Computed values

Compound & Symmetry & Case & Functional & Remark & Result & expt. \\
\hline
InNb$_6$Sb & Pm-3, #200 & - & DFT (r2SCAN) & - & G 46 GPa; Young modulus 128 GPa & - \\
PbS$_2$ & P6$_3$mc, #186 & temperature: 300 & HSE06+D3 & - & c-axis κ$_l$ at T = 300 K obtained by solving the BTE at the HSE06 level 1.74 W m-1 K-1 & - \\
NiNaB$_3$O$_7$ & Cmme, #67 & - & r2SCAN+U & - & total magnetic moment per atom 0.00 μB/atom & - \\
Ga$_5$Ni$_2$Y & Immm, #71 & - & DFT (r2SCAN) & - & ρ$_{ph}$(300 K) along the best-conducting direction (r2SCAN) 12.44 uOhm cm; resistivity anisotropy ρ$_{max}$/ρ$_{min}$ (r2SCAN) 1.53; ρ$_{ph}$(77 K) from Ziman's formula with r2SCAN 2.69 uOhm cm; r2SCAN phonon-limited TCR at 300 K 0.353 % per K; Drude mean free time of electrons at 300 K from the r2SCAN functional 11.8 fs; unscreened plasma frequency ω$_p$ from the r²SCAN functional 5.27 eV & - \\
Pd$_5$La & P6/mmm, #191 & (30-31) slab & DFT-PBEsol & - & E$_{surf}$ 1.56 J/m² & - \\
C49-TiSi$_2$ & - & - & DFT (r2SCAN) & - & r2SCAN electron-phonon resistivity at 300 K in the lowest-resistivity direction, including any SOC correction 13.06 uOhm cm & - \\
TaSr$_2$KO$_5$ & Immm, #71 & - & an independent-particle absorption spectrum (r2SCAN, shifted to HSE06's gap) & - & refractive index at 589 nm (for photon energies below the direct gap) 1.91; calculated energy of the absorption threshold above the fundamental gap 0.53 eV; Δn at 589 nm 0.068; index of refraction n for 589 nm light 1.913 & - \\
FeTbSi & P4/nmm, #129 & - & r2SCAN+DMFT at 600 K with a fixed double counting & with mostly assumed scattering & paramagnetic DMFT electronic thermal conductivity at 600 K 16.2 W m-1 K-1 & - \\
MoGa$_2$O$_6$ & P4$_2$/mnm, #136 & temperature: 300 & Boltzmann equation in PBEsol & - & mean κ$_L$ at 300 K (BTE, PBEsol) 4.49 W m-1 K-1; lattice thermal conductivity along the least conductive direction at 300 K (BTE, PBEsol) 3.97 W m-1 K-1; PBEsol-BTE phonon thermal conductivity anisotropy factor (maximum/minimum) at T = 300 K 1.20; mean relative phonon linewidth at 300 K (BTE, PBEsol) 6.12 %; ratio of off-diagonal to total phonon thermal conductivity at 300 K in a PBEsol BTE calculation 20.90 % & - \\
Ti$_6$ZnN$_4$ & Cmcm, #63 & - & DFT (r2SCAN) & - & calculated bandgap 0.00 eV & - \\
Ir$_3$La & R-3m, #166 & - & optB86b-vdW & - & density 16.09 g cm⁻³; decomposition energy (negative if stable) 26 meV per atom; total density of states (TDOS) at E$_F$ 0.94 per eV per atom & - \\
CaSr$_2$Sb$_2$ & Ibam, #72 & - & r2SCAN+rVV10 & - & cell volume per atom 37.7 Å^3/atom & - \\
Ti$_2$La$_2$O$_7$ & C2/m, #12 & - & hybrid DFT (HSE06) & - & calculated smallest direct gap 5.82 eV & Ti2La2O7 (P21): optical gap = 4.0 eV \\
Al$_4$Co$_5$Mn & P4/mmm, #123 & - & Meep, on r2SCAN & - & extinction ratio of the wire grid at 365 nm 26.2 dB; wire-grid polarizer transmittance at 365 nm 65 % & - \\
Y$_6$P$_5$ & C2/m, #12 & - & r2SCAN+rVV10 & - & bulk modulus B$_0$ 80 GPa & - \\
RuAs$_4$ & P2$_1$/c, #14 & - & hybrid DFT (HSE06) & - & calculated bandgap 0.98 eV & - \\
Mo$_3$Ti$_3$B$_4$ & Amm2, #38 & - & DFT (r2SCAN) & - & cell volume per atom 11.3 Å^3/atom & - \\
A-site-ordered perovskite Ti$_4$Cu$_3$SrO$_{12}$ & - & - & r2SCAN+U & - & heat of formation -2.58 eV per atom & - \\
Hf$_3$PSe$_3$ & Pm-3m, #221 & - & r2SCAN+rVV10 & - & bulk modulus B$_0$ 122 GPa & - \\
HgFe2O4 & Fd-3m & temperature: 300, mass of: Hg, mass: 58.9 & Boltzmann equation in r2SCAN+U, with Hg's mass set to 58.9 & without scattering by spins & κ$_{ph}$ along b (300 K, Peierls–Boltzmann equation, r²SCAN+U, mass substitution on one element) 5.03 W m-1 K-1; phonon thermal conductivity in the c direction at 300 K from the BTE with r2SCAN+U force constants and an artificial mass for one element 5.03 W m-1 K-1 & - \\
hexagonal MgB$_2$ & - & wavelength: 633, thickness: 10 & PBEsol, from the optical spectrum & - & intraband plasma energy ħω_p 7.11 eV & plasma energy = 6.3 eV (roughly, along c, from the spectral weight below 1.7 eV, at room temperature, by ellipsometry and reflectivity, on a single crystal) \\
TaW8 & I4/mmm & - & vdW-DF-cx & - & heat of formation -0.04 eV per atom & - \\
Hf2AlGe3 & Amm2 & - & DFT (r2SCAN) & - & total magnetic moment per atom 0.00 μB/atom & - \\
Ca$_4$TeS$_3$ & R3m, #160 & - & G0W0@r2SCAN (with r2SCAN's spin-orbit coupling added) & - & calculated lowest direct G₀W₀ quasiparticle gap including SOC 3.53 eV; calculated E$_g$,dir − E$_g$ (G0W0+SOC) 0.00 eV & - \\